First-principles data

TiSiC2 (space group P63mc) was studied in r²SCAN, where its electron effective mass equals 0.41 m_e.
HgClI (space group P-4m2) (+3% shear strain between [100] and [001]) was studied in PBE+D3(BJ), where its electron effective mass equals 0.20 m_e.
Within PBE, an isolated sheet of ordered GeS0.5Se0.5 (remark: doubtful) is found to have an electron effective mass of 0.16 m_e.
PbCd5S2Se4 (space group Cm) was studied in r²SCAN, where its electron effective mass equals 0.22 m_e.
Within r2SCAN+D3(BJ), HfSn3S8 (space group C2/m) (+1.5% biaxial strain in the (100) plane) is found to have an electron effective mass of 0.49 m_e.
Sr2TiPbO6 (space group Fm-3m) was studied in LDA, where its electron effective mass equals 0.37 m_e.
Within SCAN, Hf2Si3C5 (space group R3m, #160) is found to have an electron effective mass of 0.75 m_e.
Within RPBE, ordered AlP0.2As0.8 (space group R3m, #160) is found to have an electron effective mass of 0.33 m_e.
Within AM05, SrZnF4 (space group Cmc21, #36) is found to have an electron effective mass of 0.52 m_e.
Cd3SeTe2 (space group P3m1, #156) was studied in PBEsol (remark: doubtful: the gap is so narrow that the bands may be inverted), where its electron effective mass equals 0.04 m_e.
Within PBEsol, Sn2SiGeO8 (space group Immm) (-1.5% biaxial strain in the (001) plane) is found to have an electron effective mass of 0.25 m_e.
Within LDA, ZrI4 (space group P-43m, #215) (-1% (001) biaxial strain) (remark: doubtful) is found to have an electron effective mass of 1.68 m_e.
Within LDA, α-GaN (ε_[11-20] = +1%, uniaxial) is found to have an electron effective mass of 0.16 m_e. Experiment gives unstrained GaN (wurtzite, P63mc) an electron mass of 0.2 m_e.
Li2SiO3 (space group Cmc21) (-1.6% biaxial strain in the (100) plane) was studied in LDA, where its electron effective mass equals 0.58 m_e.
CsLuC2O6 (space group C2/c) (at 5 GPa) was studied in PBEsol, where its electron effective mass equals 1.35 m_e.
Within PW91, PbGe3Si2N8 (space group Pm, #6) is found to have an electron effective mass of 0.33 m_e.
HgZnS2 (space group Cm) (-0.8% biaxial strain in the (001) plane) was studied in PBE, where its electron effective mass equals 0.07 m_e.
Within PBE, NaLiSO4 (space group P63, #173) is found to have an electron effective mass of 0.61 m_e.
In2GaAl2Sb5 (space group Cm) (-1.5% biaxial strain in the (001) plane) was studied in r²SCAN, where its electron effective mass equals 0.06 m_e.
Within AM05, In5AlAs6 (space group P-4m2) (at 6 GPa) is found to have an electron effective mass of 0.04 m_e.
Al2B2N3As (space group Pmm2, #25) was studied in mBJ, where its electron effective mass equals 0.62 m_e.
Within PBEsol, Pb2HfTiO6 (space group P4mm) (remark: doubtful) is found to have an electron effective mass of 0.47 m_e.
Within PBEsol+U, MgHgZnTe3 (space group Imm2, #44) (ε_[010] = +1%, uniaxial) is found to have an electron effective mass of 0.07 m_e.
Within r²SCAN, MgGeO2 (space group Cm) is found to have an electron effective mass of 0.77 m_e.
Within PBE, LaScSi2O7 (space group C2) (at 8 GPa) is found to have an electron effective mass of 2.34 m_e.
LiScAs2O7 (space group C2, #5) was studied in LDA, where its electron effective mass equals 0.58 m_e.
Within rev-vdW-DF2, ordered GeS0.25Se0.75 (space group Pm, #6) (ε_[010] = -0.5%, uniaxial) is found to have an electron effective mass of 0.25 m_e.
Sr2HfPbO6 (space group I4/m) was studied in PBE, where its electron effective mass equals 0.42 m_e.
ScBiAl2O6 (space group R3, #146) (ε_[0001] = +1.6%, uniaxial) was studied in LDA, where its electron effective mass equals 0.67 m_e.
Within PBE+SOC, ordered Ga0.5Al0.5P (space group Pmc21, #26) is found to have an electron effective mass of 0.32 m_e.
Within r²SCAN, SnIn2ZrO6 (space group R32, #155) (remark: doubtful) is found to have an electron effective mass of 0.91 m_e.
Sr2MgGe2O7 (space group P-421m, #113) (ε_[001] = +0.5%, uniaxial) was studied in r²SCAN, where its electron effective mass equals 0.42 m_e.